Task: estimate the DFT-PBEsol result for the (11-20) ordered K₀.₅Li₀.₅NbSe₂ surface (No. 164) (film thickness 8.8 Å).
Answer: surface energy per unit area 1.02 J m-2

Task: estimate the SCAN result for Zr₃SnSi₄S₂O₁₄ (No. 6).
Answer: calculated band-gap energy 2.23 eV

Q: What does DFT-PBEsol give for a phosphorus atom occupying an arsenic lattice site (P(As)) (site 1 of 4) in NbMo₃As₄ (No. 6) (at a (001) biaxial strain of -1% (ordered structure's axes), site fraction 1/16)?
A: The ΔE_sub is -0.71 eV.

Task: estimate the HSE06@PBE result for a slab cut parallel to the (001) plane of indium tantalate (~8 Å thick).
Answer: IP 7.84 eV

Task: estimate the DFT-PBE result for dicobalt phosphide (No. 62) (remark: doubtful).
Answer: DOS within ~0.4 eV of EF 0.923 states/eV per atom

Task: estimate the revTPSS result for the (101) cadmium indium selenide surface (No. 121) (film thickness 15.9 Å) (remark: doubtful: it includes the strain energy of another functional's geometry).
Answer: surface energy per unit area 0.39 J m-2

Task: estimate the TPSS result for ZrSnS₄ (No. 74) (remark: doubtful: it includes the strain energy of another functional's geometry).
Answer: formation energy from the elements -0.92 eV per atom

Task: estimate the Stillinger-Weber (force field) result for ordered ZnS₀.₅Se₀.₃₇₅Te₀.₁₂₅ (No. 6).
Answer: atomic volume 22.2 Å³/atom

Task: estimate the DFT (LDA) result for a magnesium atom occupying an indium lattice site (Mg(In)) in ZIS (No. 227) (Mg doping level: 25%).
Answer: a-axis lattice constant 10.38 Å, avg. dopant–NN distance (6 neighbors) 2.525 Å and ΔV_atom/V_atom -2.409 %

Task: estimate the DFT-PBE result for the (100) KZn₂Ga₂ surface (No. 129) (film thickness 8.9 Å).
Answer: surface energy per unit area 0.48 J m-2

Q: What does GLLB-SC give for the (10-10) wurtzite gallium phosphide surface (No. 186) (film thickness 6.7 Å)?
A: The calculated lowest direct bandgap is 2.591 eV.
In experiments on GaP (P63mc), the band gap is 2.19 eV (nanostructure, film, 10 K, photoluminescence excitation).

Task: estimate the DFT-PBE result for a neutral Si vacancy in C54 TiSi2 (Fddd) (under -3% of biaxial strain in the (010) plane, 36-atom cell).
Answer: DOS within ~0.4 eV of EF 0.427 states/eV per atom